How well do first-principles methods describe P4N4F8 (P21/c)?

Density. Experiment gives 2.239 g/cm³ (monoclinic, 293 K), 2.22 g/cm³ (monoclinic, single crystal, directly measured, not X-ray) and 2.2 g/cm³ (monoclinic, high-temperature form, pycnometry). Calculations give 2.58 g/cm³ with r²SCAN+rVV10.

Volume. In the lab it is 15.58 Å³/atom (diffraction). Calculations give 13.37 Å³/atom with r²SCAN+rVV10.